First-principles data

Within DFT (PBEsol), ordered CdSnAs0.5Sb1.5 [C2, monoclinic] (-2.25% (100) biaxial strain) is found to have a volume of 32 A^3/atom. Within DFT (PBEsol), CsHg [Pm-3m] is found to have a volume of 43 A^3/atom. B8P6SbAs [Amm2, orthorhombic] was studied in DFT (r2SCAN), where its volume equals 13 A^3/atom. Ta4Re intermetallic [I4/m, tetragonal] was studied in PET-OMAD-S (machine-learned potential), where its volume equals 17 A^3/atom. Within PET-OMat-S (machine-learned potential), Fe4CoPdAu2 intermetallic [I4/mmm, tetragonal] is found to have a volume of 14 A^3/atom. Within DFT (PBEsol), Co3PtCu4 intermetallic [P2/m, monoclinic] is found to have a volume of 12 A^3/atom. TiTaCr4 intermetallic [F-43m, cubic] was studied in SevenNet-0 (machine-learned potential), where its volume equals 14 A^3/atom. MgMn2Hg2Te5 [Cm] (no spin) was studied in DFT (PBEsol), where its volume equals 29 A^3/atom. V2Se5 (vanadium selenide) [Pmmn, orthorhombic] was studied in HSE06+D3(BJ), where its volume equals 27 A^3/atom. WO3 [Pbcn] (at 4 GPa) was studied in MACE-MPA-0 (machine-learned potential), where its volume equals 13 A^3/atom. When WO3 (P21/c) at ambient pressure is measured, the volume is 13.24 Å³/atom (diffraction). Within EAM (force field), Ni2AgCu5 intermetallic [C2/m, monoclinic] (+3% strain applied along the [001] axis) is found to have a volume of 13 A^3/atom. Within GFN1-xTB (tight binding), Al7N2P3As2 [R3m, rhombohedral] is found to have a volume of 19 A^3/atom. Within DFT (PBEsol), CoInAlSe4 (cobalt indium aluminum selenide) [I-4, tetragonal] is found to have a volume of 25 A^3/atom. Within PET-OMat-S (machine-learned potential), InGa2AuP4 (indium gallium gold phosphide) [P-42m, tetragonal] is found to have a volume of 22 A^3/atom. Within DFT (PBEsol), Ba5SnS6 (barium tin sulfide) [C2/m, monoclinic] (+1.5% (100) biaxial strain) is found to have a volume of 31 A^3/atom. Within DFT (r2SCAN), ordered ScMn2Si0.5Ge0.5C [Amm2, orthorhombic] is found to have a volume of 13 A^3/atom. Ga3SbAs4 [P3m1] was studied in DFT (r2SCAN), where its volume equals 25 A^3/atom. LiAgPb2S3 (lithium silver lead sulfide) [Cm, monoclinic] was studied in PET-MAD-S 1.6 (machine-learned potential), where its volume equals 24 A^3/atom. Within r2SCAN+rVV10, WCo intermetallic [Pmma, orthorhombic] is found to have a volume of 13 A^3/atom. Within DFT (r2SCAN), Nb8Rh [I4/mmm] is found to have a volume of 17 A^3/atom. Within MACE-MPA-0+D3(BJ) (machine-learned potential), CrAs2 (chromium arsenide) [Pnn2, orthorhombic] (under 5 GPa) (remark: doubtful: it relaxed to a cell whose proportions differ from the given one's by over 8%) is found to have a volume of 16 A^3/atom. Within PBE+U, EuTcGe (europium technetium germanide) [Pnma, orthorhombic] is found to have a volume of 21 A^3/atom. ZrW2TiC4 [C2/m] was studied in DFT (r2SCAN), where its volume equals 11 A^3/atom. Nb3Al2 intermetallic [P4/mbm, tetragonal] (under 5 GPa) was studied in r2SCAN-L, where its volume equals 17 A^3/atom. CaMgTi4O10 (calcium magnesium titanium oxide) [Amm2, orthorhombic] (+1% strain applied along the [001] axis) was studied in DFT (r2SCAN), where its volume equals 14 A^3/atom. Within vdW-DF-cx, Sr2TeSe2 [I4/mmm] (at 1 GPa) is found to have a volume of 29 A^3/atom. Within DFT (r2SCAN), Nb4Ni3Rh intermetallic [Pmmm, orthorhombic] is found to have a volume of 14 A^3/atom. HfMnIr2Co2Al2 [P-4m2] was studied in DFT (PBEsol), where its volume equals 13 A^3/atom. Within BLYP, Mg2B3 (magnesium boride) [C2/m, monoclinic] (remark: doubtful: the cell's symmetry or starting geometry may have kept it from a lower structure) is found to have a volume of 14 A^3/atom. K2PdF3Cl [Amm2, orthorhombic] was studied in PET-MAD-S 1.6 (machine-learned potential), where its volume equals 20 A^3/atom. W2Si3Ge [Amm2] was studied in PET-OMAD-S (machine-learned potential), where its volume equals 14 A^3/atom. Within DFT (r2SCAN), Nb7W5 intermetallic [Cmmm, orthorhombic] is found to have a volume of 17 A^3/atom.